DFT (LDA) predicts that tetragonal NiSbO3 (P4mm) has a DOS within ~0.4 eV of E_F of 0.424 states/eV per atom. DFT (PBEsol) gives FeAsCl (Pmn21) a V/N of 15.7 Å³/atom. DFT (r2SCAN) gives IrRhAl2 (P4/mmm) (+2% biaxial strain in the (001) plane) a lowest optical phonon frequency at Γ (imaginary shown as negative) of 121.4 cm^-1. DFT (r2SCAN) gives face-centered cubic Pd (-1% biaxial strain in the (001) plane) a V/N of 14.9 Å³/atom. Experimentally, unstrained Pd (Fm-3m) has a volume of 14.75 Å³/atom (diffraction). DFT (PBEsol) gives MnTe (Cmc21) (-0.75% uniaxial strain along [010]) a first-shell Te bond distance (max.) of 2.665 angstrom. DFT (PBE) predicts that monoclinic ordered GeS0.5Se1.5 (C2) (remark: doubtful) has an electron effective mass of 1.04 m_e. DFT (PBE) gives tetragonal MgNiPCl (I-4m2) a unit-cell edge length a of 4.849 angstrom, a unit cell dimension c of 12.19 angstrom, a ρ of 3.463 g/cm^3 and a mean nearest-neighbour (NN) spacing of 2.427 angstrom. DFT (LDA) gives CoNiSi4 (R-3m) a DOS within ~0.2 eV of E_F of 0.203 states/eV per atom. PET-MAD-S 1.6 (machine-learned potential) gives tetragonal Sr2BiH (P4/mmm) a bulk modulus K of 31 GPa. PET-OMAD-S (machine-learned potential) gives ZrSi2O6 (C2) (-1% uniaxial strain along [100]) an E(ε) − E(0) of 0.248 meV/atom and a σ_uniaxial (tensile > 0) of -0.500 GPa. GFN1-xTB (tight binding) predicts that orthorhombic ZrMo3S8 (Pmm2) (-2.4% biaxial strain in the (010) plane) (remark: doubtful: it relaxed to a cell whose proportions differ from the given one's by over 8%) has a V/N of 17.9 Å³/atom. rigid-ion Morse (force field) predicts that orthorhombic SnSi2O6 (C222) (+1.2% uniaxial strain along [010]) has a V/N of 16.9 Å³/atom. DFT (r2SCAN) gives orthorhombic KLaRu2O6 (Imm2) a V/N of 12.2 Å³/atom. GW (G₀W₀@LDA) predicts that BiTeCl (P63mc) (+1% biaxial strain in the (0001) plane) has a computed E_g of 1.63 eV. As measured, BiTeCl (P63mc) has a band gap of 0.77 eV (an absorption edge that doping may raise slightly, at 5 K, by infrared transmission, on thin flakes). DFT (PBE) gives příbramite (CuSbSe2) (+3% biaxial strain in the (001) plane) a hole conductivity effective mass (directional harmonic mean) of 1.694 m_e, an E(ε) − E(0) of 8.017 meV/atom and a mean in-plane stress σ_∥ (positive = tensile) of 1.725 GPa. DFT (PBE) predicts that cubic KLaHfSnO6 (F-43m) (remark: doubtful: it includes the strain energy of another functional's geometry) has a formation energy per atom of -2.55 eV atom⁻¹. DFT (PBE) gives CoCuAl2 (P4/mmm) (+1.5% uniaxial strain along [100], other dimensions held) a DOS within ~0.2 eV of E_F of 0.355 states/eV per atom, a mean carrier speed at the Fermi energy of 6.117 10⁵ m/s, a spin polarization around the Fermi energy of 1.10 %, a maximum atom-resolved spin moment of 0.554 μB, an E(ε) − E(0) of 1.767 meV/atom and a σ_uniaxial (tensile > 0) of 3.048 GPa. r2SCAN+SOC predicts that cubic Pb2SnTiO6 (Fm-3m) (-1.5% biaxial strain in the (001) plane) has a hole conductivity effective mass (directional harmonic mean) of 0.506 m_e, an E(ε) − E(0) of 6.175 meV/atom and a mean in-plane stress σ_∥ (positive = tensile) of -5.285 GPa. DFT (PBEsol) gives tetragonal Cs4TiSnCl12 (P4/mmm) (at 0.5 GPa) a ΔV/V_0 of -3.686 %. WC gives tetragonal Ba2SnPbO6 (P4/mmm) a V/N of 15.3 Å³/atom. DFT (r2SCAN) gives D022 NbAl3 a V/N of 15.8 Å³/atom. DFT (r2SCAN) gives SrCaTi2O6 (I-42m) (-1.2% biaxial strain in the (001) plane) an E(ε) − E(0) of 3.440 meV/atom and a mean in-plane stress σ_∥ (positive = tensile) of -4.040 GPa. MS2 predicts that monoclinic PtNi3Si4 (Pm) (at 7.5 GPa) has a V/N of 12.2 Å³/atom. DFT (PBEsol) predicts that tetragonal CrNbN2 (P4/mmm) (spins alternating (110) planes) has a V/N of 9.7 Å³/atom. DFT (PBE) predicts that cubic MoC (Fm-3m) (on the lattice of VC) has a mean nearest-neighbour (NN) spacing of 2.079 angstrom and a ⟨d_NN⟩ (Mo site, 6-fold coordination) of 2.079 angstrom. DFT (PBE) predicts that 2H-CuInO2 (P63/mmc) has a computed minimum direct band gap of 0.787 eV. DFT (PBEsol) predicts that orthorhombic LiTaO3 (Pnma) has a formation energy per atom of -2.69 eV atom⁻¹. When LiTaO3 (hexagonal, R3c) is measured, the formation enthalpy is -1419.2 kJ/mol, or -2.9418 eV/atom (298 K). SevenNet-l3i5 (machine-learned potential) predicts that monoclinic PdPt3SiGe3 (Pm) (-0.8% biaxial strain in the (010) plane) has an E(ε) − E(0) of 0.697 meV/atom and a mean in-plane stress σ_∥ (positive = tensile) of -0.829 GPa. DFT (LDA) gives Pb4Zn4S7Se (Cm) an electron effective mass of 0.43 m_e. DFT (PBE) gives AgAs2 (Pa-3) a DOS within ~0.4 eV of E_F of 0.472 states/eV per atom and a total energy with respect to the Pnnm structure of 43.30 meV/atom. DFT (r2SCAN) gives trigonal BAl5N5P (P3m1) (remark: doubtful: it includes the strain energy of another functional's geometry) a formation energy per atom of -1.36 eV atom⁻¹. DFT (PBE) predicts that rhombohedral TaTiCN (R3m) has a V/N of 10.5 Å³/atom.